Ni3Cu6Ag2Au2Al6 in Cmmm, #65; DFT (r2SCAN); computed band gap E_g 0.00 eV
lithium beryllium oxide (Li6Be2O5) in P-1, #2; evGW0; computed band gap E_g 8.84 eV
CaSi2B2O8 in P-1, #2; DD-RSH-CAM; computed band gap E_g 10.19 eV
vanadium nickel silicide (V3Ni10Si) in C2/m, #12; r2SCANh; computed band gap E_g 0.00 eV
GeSi6N4 in P21, #4; hybrid DFT (HSE06); computed band gap E_g 2.07 eV
HgZn4Te3Se2 in P1, #1; r2SCAN+rVV10; computed band gap E_g 1.18 eV
scheelite SrWO4 in I41/a, #88; hybrid DFT (HSE06); computed band gap E_g 6.05 eV
Y3AsS3 in Pm-3m, #221; hybrid DFT (HSE06); computed band gap E_g 1.06 eV
Zr2N2Te in I4/mmm; hybrid DFT (HSE06); computed band gap E_g 0.37 eV
Cu5Al25TeS39 in P1; hybrid DFT (HSE06); computed band gap E_g 2.39 eV
YScSn in I4/mmm; DFT (PBEsol); computed band gap E_g 0.00 eV
rubidium fluoride (RbF) in P63/mmc, #194; r2SCAN+rVV10; computed band gap E_g 6.29 eV; vs lab value: RbF (Fm-3m): band gap = 10.0 eV (approximate value)
LiAgCdGeS4 in I-4, #82; HSE06 with spin-orbit coupling; computed band gap E_g 2.72 eV
potassium molybdenum sulfide (KMoS2) in P2/m, #10; hybrid DFT (HSE06); computed band gap E_g 1.38 eV
silver molybdenum oxide (Ag2MoO4) in Pnma, #62; hybrid DFT (HSE06); computed band gap E_g 3.09 eV; vs lab value: Ag2MoO4 (Fd-3m): optical gap = 3.38 eV (the highest of five samples, the lowest being 3.30 eV, at an unstated temperature, by diffuse reflectance, on a powder)
copper molybdenum telluride (Cu2MoTe4) in I-42m, #121; r2SCANh; computed band gap E_g 0.99 eV
Hf2SiN4 in Fd-3m, #227; DFT (r2SCAN); computed band gap E_g 0.00 eV
2H-MoSeS; hybrid DFT (HSE06); computed band gap E_g 1.36 eV; vs lab value: MoSeS (P3m1): band gap = 1.96 eV (film, 1 layer, 13 K, scanning tunnelling spectroscopy)
minium (Pb3O4); DD-r2SCANH with spin-orbit coupling; computed band gap E_g 2.59 eV; vs lab value: band gap = 2.14 eV (red lead)
magnesium titanium oxide (Mg3Ti2O7) in Cmc21, #36; hybrid DFT (HSE06); computed band gap E_g 4.56 eV
nickel cobalt oxide (Ni6Co2O9) in P-31m, #162; hybrid DFT (HSE06); computed band gap E_g 3.87 eV
CrCoB in Pnma; DFT (r2SCAN); computed band gap E_g 0.00 eV
La2O2Te in I4/mmm, #139; r2SCAN+rVV10; computed band gap E_g 2.46 eV
indium aluminum oxide (InAlO3) in P63/mmc, #194; DD-r2SCANH with spin-orbit coupling; computed band gap E_g 5.44 eV
LiCdGaS3 in Pnnm; r2SCAN+rVV10; computed band gap E_g 1.64 eV
niobium indium carbide (Nb2In2C) in P-3m1, #164; r2SCAN+rVV10; computed band gap E_g 0.00 eV
orthorhombic LaYO3; hybrid DFT (HSE06); computed band gap E_g 6.32 eV
indium aluminum nitride (InAlN2) in Pmc21, #26; hybrid DFT (HSE06); computed band gap E_g 2.51 eV; vs lab value: Al0.5In0.5N (alloy, wurtzite, P63mc): optical gap = 2.56 eV (film, sputtered on sapphire, degenerate n-type 10^20-10^21 cm-3, Burstein-Moss shifted)
hafnium tin oxide (HfSn3O8) in P2, #3; r2SCAN+rVV10; computed band gap E_g 3.08 eV
cadmium beryllium telluride (CdBeTe2) in Pca21, #29; hybrid DFT (HSE06); computed band gap E_g 2.71 eV
Sr3Bi2Si3S12 in Ia-3d, #230; hybrid DFT (HSE06); computed band gap E_g 2.17 eV
intermetallic ZrPtAu in I4mm, #107; DFT (r2SCAN); computed band gap E_g 0.00 eV